First-principles data

1. WNbSe2Te2 (P3m1): rev-vdW-DF2 formation energy -0.45 eV/atom
2. hcp Fe (P63/mmc): DFT (PBEsol) cell volume per atom 9.9 Å³ per atom [experiment: Fe (Im-3m): volume 11.78 Å³/atom (298 K, diffraction)]
3. MoReS3Se (Pm): rVV10 cell volume per atom 19.0 Å³ per atom
4. Sc5Ge3 (P63/mcm): PET-OMat-S (machine-learned potential) cell volume per atom 20.3 Å³ per atom